Q: What does PBEsol+SOC give for a (10-11) film of AlB2 (with a thickness of about 10 Å)?
A: The computed band gap is 0.00 eV.

Q: What does HSE06 hybrid DFT give for O substituting for N (O_N) in tetragonal ZrTa2N (space group P4/nmm, tetragonal) (1 out of 8)?
A: The substitution energy is -1.12 eV.

Task: estimate the r2SCAN meta-GGA result for trigonal K2Pb2AsSb(11-20) surface (space group P3m1, trigonal) (6.6 Å thick layer).
Answer: ionization energy 3.52 eV

Q: What does DFT (PBEsol) give for a neutral Tl vacancy in RbTlClBr (space group P4/mmm) (32-atom cell, from the pure elements)?
A: The defect formation energy is 1.91 eV.

Task: estimate the r2SCAN meta-GGA result for Ti6Fe3CoZn2 (space group I4mm) (remark: doubtful).
Answer: density of states within about 0.4 eV of the Fermi level 0.595 states/eV per atom, spin polarisation near the Fermi level 18.67 % and largest spin moment on one atom 1.631 μB

Q: What does r²SCAN+SOC give for TlSe-type InGaSe2(100) surface (12.2 Å thick layer)?
A: The work function is 5.19 eV.

Task: estimate the MACE-MPA-0 (machine-learned potential) result for tetragonal Cd4O2SeS (space group I-4, tetragonal).
Answer: transverse speed of sound in a polycrystal 1.742 km/s and elastic Debye temperature 210.4 K

Task: estimate the DFT-LDA result for Te substituting for S (Te_S) (site 2 of 2) in monoclinic Y4AgSeS2 (space group P2/m, monoclinic) (1 out of 8) (remark: doubtful: it includes the strain energy of another functional's geometry).
Answer: substitution energy 2.17 eV

Task: estimate the MACE-MPA-0 (machine-learned potential) result for monoclinic CdHgZn6Te8 (space group Cm, monoclinic).
Answer: volume 31.5 Å³/atom

Q: What does DFT (PBEsol) give for the (100) surface of Y3Rh (space group Pnma) (7.1 Å film)?
A: The density of states within about 0.2 eV of the Fermi level is 1.441 states/eV per atom.

Q: What does PET-OMat-S (machine-learned potential) give for Cd4ZnSe3S2 (space group C2)?
A: The shear modulus (Hill average) is 18.62 GPa, the Young's modulus (Hill average) is 49.66 GPa, the highest zone-centre vibration of the computed cell is 273.5 cm⁻¹, the energy of mixing from Cd4ZnS5 and Cd4ZnSe5 in the I-4 structure is 3.680 meV/atom, the Poisson's ratio (Hill average) is 0.333 and the longitudinal speed of sound in a polycrystal is 3.849 km/s.

Task: estimate the WC result for tetragonal Rb2PBr5(100) surface (space group I4mm, tetragonal) (19.3 Å thick layer).
Answer: electron affinity 3.34 eV

Q: What does r²SCAN+rVV10 give for tetragonal MgBi2O6 (space group P4_2/mnm, tetragonal)?
A: The computed widest gap near the Fermi level is 2.186 eV.
As measured, it has an optical gap of 1.8 eV (at an unstated temperature, on a degenerate n-type polycrystal).

Q: What does HSE06 hybrid DFT give for a neutral vacancy on the C sublattice (v_C) (next to 2 Ta, 2 V and 2 W) in monoclinic Ta5W2VC8 (space group Cm, monoclinic) (48-atom supercell, referenced to the pure elements) (remark: doubtful: it includes the strain energy of another functional's geometry)?
A: The defect formation energy is -0.24 eV.

Q: What does SCAN+rVV10 give for N substituting for S (N_S) (site 1 of 2) in monoclinic La4PtSeS2 (space group P2/m, monoclinic) (1 out of 8) (remark: doubtful: it includes the strain energy of another functional's geometry)?
A: The substitution energy is 2.22 eV.

Task: estimate the r2SCAN meta-GGA result for monoclinic BaWN3(010) surface (space group C2/m, monoclinic) (7.7 Å thick layer).
Answer: surface energy 0.74 J/m2